First-principles data

We ran PBE+D3(BJ) on NbMoS₄ (P6̄m2) (under biaxial strain of +3% in the (0001) plane, other dimensions fixed) (remark: without LO-TO splitting) and found that its highest zone-center phonon frequency is 424 cm-1.
We ran SevenNet-0 (machine-learned potential) on ordered Ge₀.₃₇₅Si₀.₆₂₅ (Pmm2) (under biaxial strain of +4.5% in the (001) plane, other dimensions fixed) (remark: without LO-TO splitting) and found that its highest zone-center phonon frequency is 367 cm-1.
When an isolated sheet of niobium diselenide (biaxially strained in plane by +1.5%) is calculated with LDA (remark: without LO-TO splitting), the highest zone-center phonon frequency is 285 cm-1.
We ran MACE-MPA-0 (machine-learned potential) on AlInAsSb (Pmm2) (remark: without LO-TO splitting) and found that its highest zone-center phonon frequency is 299 cm-1.
We ran SevenNet-l3i5 (machine-learned potential) on ordered Zr₀.₇₅Hf₀.₂₅S₂ (P4̄m2) (remark: without LO-TO splitting) and found that its highest zone-center phonon frequency is 359 cm-1.
When NaYAsBr (R3m) (+1% (0001) biaxial strain) is calculated with LDA (remark: without LO-TO splitting), the highest zone-center phonon frequency is 206 cm-1.
We ran MACE-MPA-0+D3(BJ) (machine-learned potential) on gallium antimonide-I (+0.8% (110) biaxial strain) (remark: without LO-TO splitting) and found that its highest zone-center phonon frequency is 207 cm-1. As measured, unstrained GaSb (zinc blende, F-43m) has a highest zone-centre phonon of 225.6 cm⁻¹ (Raman scattering).
We ran GGA-PBEsol on Tl₃AsS₃ (R3m) (+2% (112̄0) biaxial strain) (remark: without LO-TO splitting) and found that its highest zone-center phonon frequency is 342 cm-1. Experiment gives unstrained Tl3AsS3 (R3m) a highest zone-centre phonon of 357 cm⁻¹ (powder, 77 K, infrared absorption).
We ran MACE-MPA-0 (machine-learned potential) on SnTiO2S2 (Cmmm) (remark: without LO-TO splitting) and found that its highest zone-center phonon frequency is 592 cm-1.
When Fe4GeSi3 (R3) is calculated with MACE-MPA-0 (machine-learned potential) (remark: without LO-TO splitting), the highest zone-center phonon frequency is 368 cm-1.
When ordered Hf₀.₂₅Ti₀.₇₅O₂ (Immm) (+1.5% (001) biaxial strain) is calculated with GGA-PBEsol (remark: without LO-TO splitting), the highest zone-center phonon frequency is 782 cm-1.
We ran GFN1-xTB (tight binding) on TiMoS₄ (P6̄m2) (remark: doubtful: it relaxed to a cell whose proportions differ from the given one's by over 8%; without LO-TO splitting) and found that its highest zone-center phonon frequency is 396 cm-1.